Calculated properties

Be4P4Si in P63mc | hybrid DFT (HSE06) | computed minimum direct band gap: 0.55 eV
Y3NiBSe7 in P63 | hybrid DFT (HSE06) | computed minimum direct band gap: 2.22 eV
BaS3Ti in Cmc21 | r2SCANh | computed minimum direct band gap: 0.77 eV | computed band gap with SOC: 0.77 eV | ρ_calc: 4.00 g cm⁻³ | energy relative to competing phases: -9 meV atom⁻¹; vs measured: BaS3Ti (hexagonal room-temperature phase, P63cm): band gap = 0.3 eV (300 K, scanning tunnelling spectroscopy)
H11N30ReSi18 in P1 | hybrid DFT (HSE06) | computed minimum direct band gap: 2.00 eV
AlB4C4Li in C2/m | hybrid DFT (HSE06) | computed minimum direct band gap: 1.42 eV
β-AgAlO2 | DFT (r2SCAN) | computed minimum direct band gap: 1.49 eV
Bi3GaTe6 in P31m | r2SCAN+rVV10 | computed minimum direct band gap: 0.51 eV
Zn2ZrGeN4 in Pmn21 | DFT (r2SCAN) | computed minimum direct band gap: 3.10 eV
CdMn3O4 in P-43m | r2SCAN+U | computed minimum direct band gap: 0.50 eV
N6Ta3Y in P21/m | DFT (r2SCAN) | computed minimum direct band gap: 0.14 eV
FNbO in P-1 | hybrid DFT (HSE06) | computed minimum direct band gap: 0.65 eV | ρ_calc: 5.10 g cm⁻³
HfMg3O5 in Pmma | DFT (r2SCAN) | computed minimum direct band gap: 4.18 eV
O7Ru2Si in P2 | r2SCAN+rVV10 | computed minimum direct band gap: 0.25 eV
AlO4P in P42/m | hybrid DFT (HSE06) | computed minimum direct band gap: 7.45 eV
Ga5Ge7H41K12 in Pm | hybrid DFT (HSE06) | computed minimum direct band gap: 3.65 eV
CsInO4Si in R-3 | r2SCANh | computed minimum direct band gap: 4.40 eV | ρ_calc: 4.10 g cm⁻³ | energy relative to competing phases: 145 meV atom⁻¹
N2NaNb in R-3m | hybrid DFT (HSE06) | computed minimum direct band gap: 2.27 eV | ρ_calc: 5.05 g cm⁻³
Fe2Li2O9Ru2 in P-3c1 | hybrid DFT (HSE06) | computed minimum direct band gap: 2.30 eV
AgF6Sn in P-1 | hybrid DFT (HSE06) | computed minimum direct band gap: 2.97 eV
FeNbO4 in C2/m | hybrid DFT (HSE06) | computed minimum direct band gap: 3.83 eV; vs measured: FeNbO4 (alloy, Pbcn): band gap = 2.08 eV (photoelectrochemical spectral response)
GeS3Tc in P21/c | hybrid DFT (HSE06) | computed minimum direct band gap: 0.60 eV | computed band gap with SOC: 0.53 eV
FeLa2O6V in P21/c | r2SCAN+U | computed minimum direct band gap: 0.60 eV
N6NbSi2Ta in P3m1 | DFT (r2SCAN) | computed minimum direct band gap: 2.31 eV
SrCo2GeO6 in R-3c | r2SCAN+U | computed minimum direct band gap: 3.45 eV